First-principles data

## tetragonal Rb<sub>2</sub>HfCl<sub>4</sub>Br<sub>2</sub> (I4/m)
PET-OMat-S+D3(BJ) (machine-learned potential) results
lowest optical-branch frequency at the BZ center (negative for an imaginary mode): 33.21 cm-1

## hexagonal Ca<sub>2</sub>LaSi<sub>6</sub> (P6/mmm)
PET-OMat-S (machine-learned potential) results
heat of formation: -0.4 eV per atom

## rhombohedral K<sub>4</sub>ZnSb<sub>2</sub> (R-3m), biaxially strained by +2% in the (10-10) plane, cell otherwise fixed
GGA-PBEsol results
remark: doubtful
ε<sub>s</sub>: 9

## W2MoSi (Ama2)
HSE results
theoretical band gap E<sub>g</sub>: 0.0 eV

## chalcopyrite copper indium telluride
HSE results
theoretical band gap E<sub>g</sub>: 1.0 eV
expt.: band gap = 0.95 eV (chalcopyrite, 298 K)

## gamma-gallium selenide (R3m), shear strain of +1.5% between the [11-20] and [1-100] directions
HSE06+D3 results
theoretical minimum direct band gap: 1.901 eV
strain energy per atom: 0.230 meV atom⁻¹
shear component of the stress tensor: 0.578 GPa
expt.: unstrained GaSe (R3m): band gap = 2.1 eV (Photoluminescence)

## tetragonal AuIn<sub>2</sub>SbTe<sub>2</sub> (I-4m2)
r²SCAN results
theoretical band gap E<sub>g</sub>: 0.0 eV

## trigonal ZrTiSnTe<sub>6</sub> (P3m1)
HSE06+D3(BJ) results
heat of formation: -0.6 eV per atom

## rock-salt hafnium nitride (Fm-3m)
DFT-LDA results
mean atomic volume: 11 Å³/atom
expt.: volume = 11.53 Å³/atom (diffraction)

## BaCa2Pb3S6 (C2/m)
r²SCAN results
directionally averaged hole effective mass (harmonic mean): 0.383 m_0
maximum zone-centre vibrational frequency of the computational cell: 255.1 cm-1
ΔE<sub>mix</sub> vs. R-3m CaPbS<sub>2</sub> and R-3m BaPbS<sub>2</sub>: 13.56 meV atom⁻¹

## monoclinic MgMnCu<sub>4</sub>Si<sub>2</sub>S<sub>8</sub> (Pm)
TASK results
directionally averaged hole effective mass (harmonic mean): 1.022 m_0
maximum local spin moment: 4.430 Bohr magnetons

## tetragonal tungsten trioxide (P4/ncc)
HSE results
remark: without LO-TO splitting
highest phonon wavenumber at q = 0 (without LO–TO splitting): 1110 cm-1

## orthorhombic MgSe<sub>2</sub> (Pnnm)
HISS+SOC results
mean atomic volume: 23 Å³/atom

## orthorhombic MnIrPtAu (Pmmm), fixed TiIrPtAu cell
DFT-LDA results
total magnetic moment per atom: 0.9 μB/atom

## CdIn2GeSb4 (I-42m)
SG4 results
incompressibility: 45 GPa

## tetragonal TaRu<sub>5</sub>Si<sub>4</sub> (P4/mmm)
WC results
mean atomic volume: 13 Å³/atom

## tetragonal aluminum tantalate (I4<sub>1</sub>md)
GGA-PBEsol results
maximum zone-centre vibrational frequency of the computational cell: 871.2 cm-1

## orthorhombic GaAlPN (Pmm2)
r²SCAN results
S-wave velocity of the polycrystalline material: 4.365 km s⁻¹
Debye temperature Θ<sub>D</sub> from the average sound velocity: 583.9 K

## Ti2PtPdGa2 (P-6m2), at 8 GPa
r²SCAN results
remark: without LO-TO splitting
highest phonon wavenumber at q = 0 (without LO–TO splitting): 321 cm-1

## rhombohedral TlGaSSe (R3m)
r2SCAN+D4 results
mean atomic volume: 26 Å³/atom

## rhombohedral YCd<sub>2</sub>SbO<sub>6</sub> (R3)
HISS results
lowest optical-branch frequency at the BZ center (negative for an imaginary mode): 92.02 cm-1

## tetragonal Ag<sub>2</sub>CdGeS<sub>4</sub> (I-4)
MACE-MPA-0 (machine-learned potential) results
mean atomic volume: 24 Å³/atom

## Mg4RhAg (P4/mmm), at 3 GPa
HISS+SOC results
theoretical band gap E<sub>g</sub>: 0.0 eV

## beta-mercury sulfide, uniaxial [001] strain of +1%, laterally clamped
optPBE-vdW results
remark: without LO-TO splitting
highest phonon wavenumber at q = 0 (without LO–TO splitting): 148 cm-1
expt.: HgS (F-43m): highest zone-centre phonon = 177 cm⁻¹ (film, optical spectra)

## monoclinic Ag<sub>2</sub>Al<sub>2</sub>STe<sub>3</sub> (C2)
GGA-PBEsol results
mean atomic volume: 27 Å³/atom

## rhombohedral HfZrRh<sub>2</sub>As<sub>2</sub> (R3m)
GGA-PBEsol results
lowest optical-branch frequency at the BZ center (negative for an imaginary mode): 93.56 cm-1

## Al4GaN4As (Imm2)
PET-MAD-S 1.6 (machine-learned potential) results
mean atomic volume: 12 Å³/atom

## orthorhombic Al<sub>5</sub>As<sub>4</sub>Sb (Imm2)
GFN1-xTB (tight binding) results
remark: without LO-TO splitting
highest phonon wavenumber at q = 0 (without LO–TO splitting): 370 cm-1

## cubic NaAg<sub>3</sub>ZrS<sub>4</sub> (P-43m)
HSE results
electron band mass: 0.37 m_0

## orthorhombic PdInSb (Fmmm), fixed AgInSb cell
vdW-DF-C09 results
average DOS within approximately ±0.2 eV of the Fermi level: 0.454 states/eV per atom

## MgTiPd2 (Fm-3m)
BEEF-vdW results
heat of formation: -0.6 eV per atom

## trigonal Ga<sub>2</sub>Al<sub>4</sub>N<sub>5</sub>P (P3m1)
BEEF-vdW results
mean atomic volume: 12 Å³/atom